compound & symmetry & functional & largest local moment [Bohr magnetons] & saturation magnetisation μ_0M_s [T] & energy change from FM to the most stable non-FM ordering [meV per magnetic atom] & experiment \\
\hline
CsFeTe2 & I4/mcm & r²SCAN+rVV10 & 3.50 & 0.00 & -334 & - \\
BaFe2Se3 & Pm & r²SCAN+rVV10 & 3.17 & 0.00 & -179 & BaFe2Se3 (orthorhombic Pnma): ordered moment 2.8 μB (powder, for Fe, neutron scattering) \\